Computed values

We ran r2SCAN meta-GGA on tetragonal Fe2Co3 intermetallic (I4/mmm) and found that its site magnetic moment (max.) is 3.04 μB, its saturation magnetic polarisation J_s is 2.34 T, its magnitude of the spin polarisation P at the Fermi energy is 38 % and its min(E_non-FM) − E_FM is 136 meV per magnetic atom.
When ZrZn2 (Fd-3m) is measured, the saturation magnetisation is 0.04 T. We ran r2SCAN meta-GGA on C15 ZrZn2 (Fd-3m) and found that its site magnetic moment (max.) is 0.70 μB, its saturation magnetic polarisation J_s is 0.26 T, its magnitude of the spin polarisation P at the Fermi energy is 12 % and its min(E_non-FM) − E_FM is 51 meV per magnetic atom.
When triclinic cobalt aluminum ruthenium oxide CoAl7Ru8O32 (P-1) is calculated with r2SCAN meta-GGA, the site magnetic moment (max.) is 1.40 μB and the saturation magnetic polarisation J_s is 0.00 T.
We ran DFT (PBEsol) on orthorhombic TiCoNi2 intermetallic (Amm2) and found that its site magnetic moment (max.) is 0.66 μB, its saturation magnetic polarisation J_s is 0.20 T, its magnitude of the spin polarisation P at the Fermi energy is 61 % and its min(E_non-FM) − E_FM is 7 meV per magnetic atom.
When tetragonal VCrIr2 intermetallic (P4/mmm) is calculated with r2SCAN meta-GGA, the site magnetic moment (max.) is 2.55 μB, the saturation magnetic polarisation J_s is 0.00 T, the magnitude of the spin polarisation P at the Fermi energy is 0.00 % and the min(E_non-FM) − E_FM is -56 meV per magnetic atom.
We ran r2SCAN meta-GGA on monoclinic RhCd15O8Te8 (C2) and found that its site magnetic moment (max.) is 1.54 μB, its saturation magnetic polarisation J_s is 0.00 T and its min(E_non-FM) − E_FM is -24 meV per magnetic atom.
We ran r2SCAN meta-GGA on Cu3ScO6 (Cmmm) and found that its site magnetic moment (max.) is 0.92 μB, its saturation magnetic polarisation J_s is 0.00 T and its min(E_non-FM) − E_FM is -66 meV per magnetic atom.
As measured, Co0.4Fe0.6 (alloy) has a saturation magnetisation of 2.43 T (film, electrodeposited with boron reducer, annealed at 200 C). We ran r2SCAN meta-GGA on rhombohedral Fe3Co2 intermetallic (R-3m) and found that its site magnetic moment (max.) is 3.00 μB, its saturation magnetic polarisation J_s is 2.47 T, its magnitude of the spin polarisation P at the Fermi energy is 38 % and its min(E_non-FM) − E_FM is 231 meV per magnetic atom.
We ran r2SCAN+rVV10 on triclinic vanadium selenide VSe5 (P-1) (remark: the magnetic order is undecided) and found that its site magnetic moment (max.) is 1.14 μB, its saturation magnetic polarisation J_s is 0.00 T, its magnitude of the spin polarisation P at the Fermi energy is 0.00 % and its min(E_non-FM) − E_FM is -2 meV per magnetic atom.
When LuRh3B (Pm-3m) is calculated with r2SCAN meta-GGA (remark: the magnetic order is undecided), the site magnetic moment (max.) is 0.15 μB, the saturation magnetic polarisation J_s is 0.07 T, the magnitude of the spin polarisation P at the Fermi energy is 7 % and the min(E_non-FM) − E_FM is 2 meV per magnetic atom.
We ran r2SCAN meta-GGA on Ni3Sn-type InNi3 and found that its site magnetic moment (max.) is 0.43 μB, its saturation magnetic polarisation J_s is 0.00 T, its magnitude of the spin polarisation P at the Fermi energy is 0.00 % and its min(E_non-FM) − E_FM is -5 meV per magnetic atom.
We ran r2SCAN meta-GGA on cubic lanthanum nickel boride La2Ni21B6 (Fm-3m) and found that its site magnetic moment (max.) is 0.41 μB, its saturation magnetic polarisation J_s is 0.04 T, its magnitude of the spin polarisation P at the Fermi energy is 10 % and its min(E_non-FM) − E_FM is 5.7 meV per magnetic atom.
When rhombohedral MnRh36Sn23 intermetallic (R3) is calculated with r2SCAN meta-GGA, the site magnetic moment (max.) is 3.86 μB, the saturation magnetic polarisation J_s is 0.05 T, the magnitude of the spin polarisation P at the Fermi energy is 10 % and the min(E_non-FM) − E_FM is 5 meV per magnetic atom.
When VCo (Pm-3m) is calculated with r2SCAN meta-GGA, the site magnetic moment (max.) is 1.56 μB, the saturation magnetic polarisation J_s is 0.95 T, the magnitude of the spin polarisation P at the Fermi energy is 63 % and the min(E_non-FM) − E_FM is 77 meV per magnetic atom.
We ran r2SCAN meta-GGA on triclinic Hf7BaAsO16 (P1) (remark: the magnetic order is undecided) and found that its site magnetic moment (max.) is 0.15 μB and its saturation magnetic polarisation J_s is 0.04 T.
Measurements on Cu4O3 (I41/amd) find an ordered moment of 0.46 μB (single crystal, for Cu, single-crystal neutron diffraction). We ran DFT (PBEsol) on paramelaconite (Cu4O3) and found that its site magnetic moment (max.) is 0.38 μB, its saturation magnetic polarisation J_s is 0.00 T, its magnitude of the spin polarisation P at the Fermi energy is 0.00 % and its min(E_non-FM) − E_FM is -7 meV per magnetic atom.